Cs2HfTe3 [P2_1/c] by HSE06 -> calculated VBM–CBM gap 0.83 eV
MgCd3Sb8Si2Br16 [P3m1] by DD-r²SCANH with spin-orbit coupling -> calculated VBM–CBM gap 1.66 eV
ZnBe3Se4 [I-42m] by HSE06 -> calculated VBM–CBM gap 3.54 eV
monoclinic gallium(III) sulfide [Cc] by DD-RSH-CAM with spin-orbit coupling -> calculated VBM–CBM gap 3.53 eV [expt.: band gap 3.2 eV]
HfSi2N4 [P-3m1] by r²SCAN -> calculated VBM–CBM gap 1.48 eV
Sm2Ge2O7 [Fd-3m] by HSE06 (remark: 4f levels left out) -> calculated VBM–CBM gap 4.76 eV
ordered Mg0.25Hg0.25Zn0.5Se [I-42m] by DD-r²SCANH with spin-orbit coupling -> calculated VBM–CBM gap 2.21 eV
LaTa3N6 [P2_1/m] by HSE06 -> calculated VBM–CBM gap 1.48 eV
VMoC [Pna2_1] by PBEsol -> calculated VBM–CBM gap 0.00 eV [expt.: VMoC (hexagonal): band gap 0 eV (a metal, no gap)]
Zn2TeS [Cm] by DD-r²SCANH with spin-orbit coupling -> calculated VBM–CBM gap 2.35 eV [expt.: ZnS0.5Te0.5 (alloy): band gap 2.36 eV]
TiNbInB3 [P-3m1] by r²SCAN -> calculated VBM–CBM gap 0.00 eV
KLiRa7Ni7C16 [Pm] by HSE06 -> calculated VBM–CBM gap 0.79 eV
half-Heusler yttrium platinum antimonide by HSE06 -> calculated VBM–CBM gap 0.87 eV [expt.: band gap 0.16 eV (high-temperature resistivity)]
Cu2SiTe3 [Cc] by HSE06 -> calculated VBM–CBM gap 1.02 eV
LaCo3Ni2 [P6/mmm] by r²SCAN -> calculated VBM–CBM gap 0.00 eV
Rb6PtTe2 [Immm] by HSE06 -> calculated VBM–CBM gap 2.80 eV
InSi2N3 [Cmc21] by HSE06 -> calculated VBM–CBM gap 1.88 eV
barium hexafluorotitanate [R-3m] by DD-r²SCANH with spin-orbit coupling -> calculated VBM–CBM gap 9.61 eV
Sr7CrTa4V4O24 [P1] by r²SCAN+U -> calculated VBM–CBM gap 1.22 eV
In6S7 [P21/m] by HSE06 -> calculated VBM–CBM gap 0.81 eV [expt.: band gap 0.75 eV (intrinsic dark conductivity)]
K2Bi2Ti3O10 [Aea2] by HSE06 -> calculated VBM–CBM gap 4.13 eV
LiCaZnSiC6 [P3m1] by r²SCAN -> calculated VBM–CBM gap 0.00 eV
KTaAs2 [P-4m2] by HSE06 -> calculated VBM–CBM gap 0.52 eV
Ni2Rh3 [P2_1/m] by r²SCAN -> calculated VBM–CBM gap 0.00 eV